DFT results

Formula; Space group; System; experiment; Functional; Volume [Å³ per atom]
Pb2BiTaO6; P4/mmm; -; -; DFT-PBE; 15.7
BrClI₂In₄; Cm, monoclinic; -; -; WC; 32.0
GaInO₆Y₂; P6̄m2, hexagonal; (0001)-plane biaxial strain: +2%; -; DFT-PBEsol; 13.4
KO₂Sc; R3̄m, rhombohedral; -; -; DFT-PBE; 14.1
ordered Ti₀.₅Zr₀.₅O₂; Cmmm, orthorhombic; -; -; rigid-ion Morse (force field); 11.6
Ag₂AsKO₄; I4̄2m, tetragonal; uniaxial strain ∥ [110]: +3%; unstrained Ag2AsKO4 (I-42m): volume = 15.42 Å³/atom (293 K, diffraction); SevenNet-0 (machine-learned potential); 16.3
α-OPb; -; -; volume = 19.67 Å³/atom (182 K, diffraction); rev-vdW-DF2; 20.5
GaInO₆Sc₂; R32, rhombohedral; R32 configuration, 0% heteroatomic pairs; -; SevenNet-0 (machine-learned potential); 11.8